Compound, Space group, System, Theory, Result, measured
NbTi2Hf2N5, "Cm, No. 8", uniaxial strain ε = +1% along [001], GGA-PBEsol, a-axis length 9.819 Å; unit-cell edge length b 4.361 Å; unit cell dimension c 6.979 Å; ρ 9.740 g cm⁻³; mean nearest-neighbour distance 2.146 Å; min. N–1NN distance 2.087 Å, -
Ga5In3N4As4, "P3m1, No. 156", uniaxial strain ε = +1.5% along [1-100], GGA-PBE, a-axis length 3.788 Å; unit cell dimension c 25.08 Å; ρ 5.649 g cm⁻³; mean nearest-neighbour distance 2.230 Å; min. In–1NN distance 2.172 Å; maximum first-shell In–neighbour separation r_max 2.619 Å, -
rock-salt NaCl, -, -, GGA-PBE, a-axis length 5.710 Å; ρ 2.085 g cm⁻³; mean nearest-neighbour distance 2.855 Å, "a = 5.64 Å, density = 2.17 g/cm³ (halite, 298 K)"
NbSiC2, P3m1, +1.5% uniaxial strain along [1-100], GGA-PBEsol, a-axis length 3.230 Å; unit cell dimension c 10.89 Å; ρ 4.939 g cm⁻³; mean nearest-neighbour distance 1.965 Å; min. Nb–1NN distance 2.016 Å; maximum first-shell Nb–neighbour separation r_max 2.169 Å, -
Ir2RuWO8, "Cmmm, No. 65", "biaxial ε∥ = -0.5%, (010) plane", GGA-PBE, a-axis length 6.471 Å; unit-cell edge length b 6.658 Å; unit cell dimension c 6.157 Å; ρ 9.983 g cm⁻³; mean nearest-neighbour distance 1.958 Å; min. Ir–1NN distance 1.998 Å, -
Cr4Li2O7, "C2/c, No. 15", -, PBE+U, a-axis length 7.540 Å; unit-cell edge length b 15.67 Å; unit cell dimension c 5.404 Å; conventional unit cell angle β 115.1 deg, -
tetragonal rutile SnO2, -, "biaxial ε∥ = -1%, (001) plane", GGA-PBEsol, a-axis length 4.714 Å; unit cell dimension c 3.230 Å; ρ 6.973 g cm⁻³; mean nearest-neighbour distance 2.043 Å; min. O–1NN distance 2.043 Å; maximum first-shell O–neighbour separation r_max 2.067 Å, "unstrained SnO2 (P42/mnm): a = 4.737, c = 3.186 Å (powder, Guinier X-ray diffraction), density = 7 g/cm³ (288 to 298 K)"
h-BN, -, uniaxial strain ε = -2% along [11-20], rev-vdW-DF2, a-axis length 2.509 Å; unit cell dimension c 6.558 Å; ρ 2.335 g cm⁻³; mean nearest-neighbour distance 1.435 Å; min. B–1NN distance 1.435 Å; maximum first-shell B–neighbour separation r_max 1.449 Å, "unstrained BN (h-BN, P63/mmc): density = 2.27 g/cm³; unstrained BN (hexagonal (h-BN), P63/mmc): a = 2.504, c = 6.66 Å"
Mo2ScCsO8, "P-3m1, No. 164", uniaxial strain ε = -1% along [1-100], GGA-PBE, a-axis length 5.842 Å; unit cell dimension c 8.426 Å; ρ 3.296 g cm⁻³; mean nearest-neighbour distance 1.930 Å; min. Sc–1NN distance 2.096 Å; maximum first-shell Sc–neighbour separation r_max 2.104 Å, -
Sn2GeSeTe2, P3m1, -, GGA-PBEsol, a-axis length 4.268 Å; unit cell dimension c 10.58 Å; ρ 6.410 g cm⁻³; mean nearest-neighbour distance 2.942 Å, -
SiSn, "Pmma, No. 51", uniaxial strain ε = -3% along [010], LDA, a-axis length 4.156 Å; unit-cell edge length b 4.094 Å; unit cell dimension c 6.056 Å; ρ 4.731 g cm⁻³; mean nearest-neighbour distance 2.484 Å; min. Si–1NN distance 2.416 Å, -
LiCH3O3, Pna21, -1.5% biaxial strain in the (001) plane, PBE+D3(BJ), a-axis length 9.769 Å; unit cell dimension c 4.883 Å; ρ 1.546 g cm⁻³; mean nearest-neighbour distance 1.207 Å; min. H–1NN distance 0.990 Å; maximum first-shell H–neighbour separation r_max 1.109 Å, "LiCH3O3 (Pna21): a = 9.974, b = 6.41, c = 4.833 Å (single crystal, 110 K, high-resolution single-crystal X-ray diffraction, on the paper's own axes)"
GeCSi2O8, "P3, No. 143", -, GGA-PBE, a-axis length 4.811 Å; unit cell dimension c 8.429 Å; ρ 2.642 g cm⁻³; mean nearest-neighbour distance 1.532 Å, -
Mn2SbBi, "P-6m2, No. 187", -, GGA-PBE, a-axis length 4.205 Å; unit cell dimension c 5.700 Å; ρ 8.384 g cm⁻³; mean nearest-neighbour distance 2.784 Å, -
TaNbRu5Co, Immm, -3% uniaxial strain along [100], GGA-PBE, a-axis length 5.296 Å; unit-cell edge length b 5.456 Å; unit cell dimension c 7.864 Å; ρ 12.25 g cm⁻³; mean nearest-neighbour distance 2.648 Å; min. Ta–1NN distance 2.648 Å, -
NbZnLiO4, "P4_122, No. 91", uniaxial strain ε = +1.6% along [001], GGA-PBEsol, a-axis length 6.029 Å; unit cell dimension c 8.481 Å; ρ 4.938 g cm⁻³; mean nearest-neighbour distance 1.931 Å; min. Nb–1NN distance 1.869 Å; maximum first-shell Nb–neighbour separation r_max 2.152 Å, "unstrained NbZnLiO4 (spinel-type, tetragonal, P4122): a = 6.079, c = 8.401 Å (powder)"